{"formula": "Mg₂Zn₃S₄Te", "sg": "R3m", "case": "+1.5% equibiaxial strain in (0001), other strain components zero", "xc": "PBEsol", "remark": "doubtful: the gap is so narrow that the bands may be crossed or inverted", "theoretical electronic band gap [eV]": 0.14}
{"formula": "orthorhombic PbO", "lab value": "band gap 2.7 eV (at an unstated temperature)", "xc": "SCAN+rVV10", "theoretical electronic band gap [eV]": 2.18}
{"formula": "TiNiGa", "sg": "I4mm", "xc": "r2SCAN", "theoretical electronic band gap [eV]": 0.00}
{"formula": "Rh₂NiCu₄", "sg": "I4/mmm", "case": "using the Rh₂NiZn₄ cell parameters", "xc": "HISS", "theoretical electronic band gap [eV]": 0.00}
{"formula": "low-cristobalite AlPO4", "sg": "C2221", "lab value": "AlPO4 (phase not stated): optical gap 8.1 eV", "xc": "r2SCAN", "theoretical electronic band gap [eV]": 6.31}
{"formula": "Co7Ag", "sg": "Fm-3m", "case": "on the lattice of Co7Cu", "xc": "LDA (VWN)", "theoretical electronic band gap [eV]": 0.00}
{"formula": "GaIn2B2N5", "sg": "Cm", "xc": "HSE06", "theoretical electronic band gap [eV]": 2.22}
{"formula": "RbKTl₂In₄Te₄", "sg": "C2/m", "xc": "HSE06", "theoretical electronic band gap [eV]": 0.00}
{"formula": "V3Nb", "sg": "P4/mmm", "case": "on the lattice of V3W", "xc": "r2SCAN", "theoretical electronic band gap [eV]": 0.00}
{"formula": "B2 CoSi", "case": "+1% strain along [001], no Poisson relaxation", "xc": "PBEsol", "theoretical electronic band gap [eV]": 0.00}
{"formula": "TiMoGe", "sg": "Pmm2", "xc": "PBEsol", "theoretical electronic band gap [eV]": 0.00}
{"formula": "Cd2OS", "sg": "P3m1", "case": "at 2 GPa", "xc": "r2SCANh", "theoretical electronic band gap [eV]": 0.48}